Calculated properties

compound  symmetry  system  method  remark  mean atomic volume [A^3/atom]  lab value
N2SeS2O2  No. 15  pressure: 2 GPa  rVV10  -  16.0  -
Lu3GaSiGe3O14  No. 12  -  r2SCAN meta-GGA  -  10.2  -
rhombohedral Ca3SiO5  No. 160  -3.6% equibiaxial strain in (10-10)  DFT (PBEsol)  -  12.9  unstrained Ca3SiO5 (R3m): volume = 13.10 Å³/atom (diffraction)
Rb4OCl2  No. 139  -  DFT-LDA  -  31.0  -
Ga3AlAsSb3  No. 8  -  PET-OMAD-S+D3(BJ) (machine-learned potential)  -  26.2  -
Sc3ZnAl2  P4/mmm  -  PET-MAD-S 1.6 (machine-learned potential)  -  19.0  -
LaPdZn2Si  No. 44  -  PET-OMat-S (machine-learned potential)  -  19.2  -
tetragonal ZrO2  -  -  PET-MAD-S 1.6+D3(BJ) (machine-learned potential)  -  11.2  volume = 11.16 Å³/atom (diffraction)
Mg2SiGeSe6  No. 146  -  DFT (PBEsol)  -  21.6  -
BaCuZnAl  No. 160  -  DFT-LDA  -  22.5  -
KNaSn2Cl6  No. 146  -  DFT (PBEsol)  -  30.1  -
Ta3Ru  No. 71  -  PET-OMAD-S (machine-learned potential)  -  16.5  -
Ge5Si2C  No. 35  pressure: 16 GPa  DFT-LDA  -  16.0  -
NiPd3In2  No. 164  -  r2SCAN meta-GGA  -  15.9  -
antiferrodistortive SrTiO3  -  -  WC  -  11.9  volume = 11.84 Å³/atom (diffraction)
Ag2CO3  P21/m  -  DFT-LDA  -  11.6  volume = 12.57 Å³/atom (diffraction)
ScNbMn2  No. 123  -  PET-OMat-S (machine-learned potential)  -  15.3  -
Mg3Cd3Se2Te4  No. 156  +0.5% equibiaxial strain in (0001)  DFT-LDA  -  31.1  -
Zr5Li  P4/mmm  -  DFT (PBEsol)  -  21.5  -
K2GaYO4  No. 10  -  DFT-LDA  -  13.5  -
ScNi3B2  No. 191  -  vdW-DF-cx  -  10.3  -
CoCu4Sn  F-43m  -  PET-OMat-S (machine-learned potential)  not the ground state  13.5  -
ZnMg  No. 166  -  HSE06 hybrid DFT  -  19.1  -
Ga3Al2P3N2  No. 160  -  r2SCAN meta-GGA  -  16.4  -
ScZnAlO4  No. 160  -  DFT (PBEsol)  -  10.8  -
SnSi4  No. 12  -  DFT (PBEsol)  -  22.5  -
SrMg2H6  P4/mmm  -  N12  -  12.2  -
RuNiCuGa  F-43m  -  PET-OMat-S (machine-learned potential)  -  12.7  -
Zn6SeTe5  No. 146  -  vdW-DF3-opt2  -  27.3  -
NaRuF6  R-3  +0.5% biaxial strain in the (0001) plane  r2SCAN meta-GGA  -  14.6  -
AgScGeS4  No. 82  -  DFT-LDA  doubtful: it relaxed to a cell whose proportions differ from the given one's by over 8%  22.6  -
Al6PAs4Sb  P3m1  -  PET-OMat-S (machine-learned potential)  -  24.1  -